DFT results

LaSrAlTiO6 [No. 216]
functional: DFT-PBEsol
VRH Poisson's ratio: 0.242
longitudinal wave velocity of the polycrystalline aggregate: 7.785 km/s
transverse sound velocity v_t of the polycrystalline aggregate: 4.539 km/s
Debye temperature (elastic): 669.4 K

pyrite-type titanium dioxide [No. 205]
functional: DFT-PBEsol
VRH Poisson's ratio: 0.319
longitudinal wave velocity of the polycrystalline aggregate: 9.308 km/s
transverse sound velocity v_t of the polycrystalline aggregate: 4.794 km/s
Debye temperature (elastic): 754.7 K
observed: TiO2 (P42/mnm): longitudinal speed of sound 9.26 km/s (Voigt-Reuss-Hill average of measured elastic constants), transverse speed of sound 5.14 km/s (Voigt-Reuss-Hill average of measured elastic constants); TiO2 (rutile, P42/mnm): Poisson's ratio 0.278, Debye temperature 758 K (single crystal, calorimetric, low-temperature limit, helium range)

LiGa3 [No. 221]
functional: DFT (r2SCAN)
VRH Poisson's ratio: 0.307
longitudinal wave velocity of the polycrystalline aggregate: 4.047 km/s
transverse sound velocity v_t of the polycrystalline aggregate: 2.136 km/s
Debye temperature (elastic): 281.2 K

B1 aluminum nitride
functional: PBEsol+D3
VRH Poisson's ratio: 0.147
longitudinal wave velocity of the polycrystalline aggregate: 11.96 km/s
transverse sound velocity v_t of the polycrystalline aggregate: 7.695 km/s
Debye temperature (elastic): 1245 K
observed: AlN (P63mc): Poisson's ratio 0.234 (ceramic, sample density 3.254 g/cm3), transverse speed of sound 6.27 km/s (ceramic, hot pressed, 1% porosity); AlN (wurtzite, P63mc): longitudinal speed of sound 11354 m/s, Debye temperature 950 K (0 K, calorimetric)

gray tin (tin)
functional: DFT-PBE
VRH Poisson's ratio: 0.259
calculated Vickers hardness (empirical relation): 3.223 GPa
longitudinal wave velocity of the polycrystalline aggregate: 3.522 km/s
transverse sound velocity v_t of the polycrystalline aggregate: 2.010 km/s
Debye temperature (elastic): 199.0 K
observed: Debye temperature 210 K (gray); Sn (I41/amd): Poisson's ratio 0.33 (293 K, annealed), Vickers hardness 7.2 kgf/mm², or 0.0706 GPa (polycrystal, 99.8% Sn, cast), longitudinal speed of sound 3300 m/s (293 K), transverse speed of sound 1.67 km/s (polycrystal, 295 K)

AlAs [Pa-3]
functional: DFT (r2SCAN)
VRH Poisson's ratio: 0.220
calculated Vickers hardness (empirical relation): 7.667 GPa
longitudinal wave velocity of the polycrystalline aggregate: 5.943 km/s
transverse sound velocity v_t of the polycrystalline aggregate: 3.562 km/s
Debye temperature (elastic): 424.3 K
observed: AlAs (F-43m): Poisson's ratio 0.27, longitudinal speed of sound 5.7 km/s (approximate, derived from GaAs/AlAs superlattice line frequencies with elastic model, along growth axis, Raman folded acoustic phonons); AlAs (sphalerite, F-43m): Debye temperature 417 K; AlAs (zincblende, F-43m): Knoop hardness 505 kgf/mm² (300 K)

HfAl2 [No. 227]
functional: DFT-PBEsol
VRH Poisson's ratio: 0.189
longitudinal wave velocity of the polycrystalline aggregate: 5.820 km/s
transverse sound velocity v_t of the polycrystalline aggregate: 3.604 km/s
Debye temperature (elastic): 459.9 K

zirconium silicate [No. 216]
functional: DFT (r2SCAN)
VRH Poisson's ratio: 0.411
longitudinal wave velocity of the polycrystalline aggregate: 7.976 km/s
transverse sound velocity v_t of the polycrystalline aggregate: 3.102 km/s
Debye temperature (elastic): 366.4 K
observed: ZrSiO4 (metamict zircon): transverse speed of sound 4.086 km/s (298 K, metamict, Hill average of single-crystal constants, ultrasonic pulse); ZrSiO4 (phase not stated): Poisson's ratio 0.25 (298 K); ZrSiO4 (zircon, I41/amd): Debye temperature 725 K (derived from elastic constants); ZrSiO4 (zircon, metamict): longitudinal speed of sound 8.308 km/s (single crystal, 298 K, metamict (radiation-damaged), Hill average from single-crystal elastic constants, ultrasonic pulse)

rock-salt AgCl [Fm-3m]
functional: PBE+D3
VRH Poisson's ratio: 0.414
longitudinal wave velocity of the polycrystalline aggregate: 3.327 km/s
transverse sound velocity v_t of the polycrystalline aggregate: 1.271 km/s
Debye temperature (elastic): 155.4 K
observed: Poisson's ratio 0.413 (rock salt, 300 K, Hill average of single-crystal constants, ultrasonic pulse), longitudinal speed of sound 3.132 km/s (rock salt, 293 K, Hill average of single-crystal constants, ultrasonic pulse), transverse speed of sound 1.194 km/s (rock salt, 293 K, Hill average of single-crystal constants, ultrasonic pulse), Debye temperature 180 K (calorimetric, fit at T near theta/2)

cesium hexachlororhenate [No. 225]
functional: DFT-PBEsol
VRH Poisson's ratio: 0.265
longitudinal wave velocity of the polycrystalline aggregate: 2.220 km/s
transverse sound velocity v_t of the polycrystalline aggregate: 1.256 km/s
Debye temperature (elastic): 134.4 K

ScAl2 [No. 227], in the YAl2 lattice
functional: DFT-PBE
VRH Poisson's ratio: 0.162
longitudinal wave velocity of the polycrystalline aggregate: 6.582 km/s
transverse sound velocity v_t of the polycrystalline aggregate: 4.181 km/s
Debye temperature (elastic): 501.4 K

BaTaO3 [No. 221]
functional: DFT-PBEsol
VRH Poisson's ratio: 0.281
longitudinal wave velocity of the polycrystalline aggregate: 6.078 km/s
transverse sound velocity v_t of the polycrystalline aggregate: 3.354 km/s
Debye temperature (elastic): 466.0 K

strontium stannate [No. 221], in the SrTiO3 lattice
functional: WC
VRH Poisson's ratio: 0.298
longitudinal wave velocity of the polycrystalline aggregate: 7.903 km/s
transverse sound velocity v_t of the polycrystalline aggregate: 4.237 km/s
Debye temperature (elastic): 618.2 K

cubic perovskite rubidium magnesium fluoride [No. 221]
functional: DFT (r2SCAN)
VRH Poisson's ratio: 0.234
longitudinal wave velocity of the polycrystalline aggregate: 5.942 km/s
transverse sound velocity v_t of the polycrystalline aggregate: 3.499 km/s
Debye temperature (elastic): 487.4 K

cubic SrZrO3 [Pm-3m]
functional: DFT-PBE
VRH Poisson's ratio: 0.255
longitudinal wave velocity of the polycrystalline aggregate: 7.262 km/s
transverse sound velocity v_t of the polycrystalline aggregate: 4.165 km/s
Debye temperature (elastic): 564.1 K
observed: SrZrO3 (Pnma): Poisson's ratio 0.25

ThNi2 [No. 227]
functional: AM05
VRH Poisson's ratio: 0.349
longitudinal wave velocity of the polycrystalline aggregate: 4.109 km/s
transverse sound velocity v_t of the polycrystalline aggregate: 1.979 km/s
Debye temperature (elastic): 265.1 K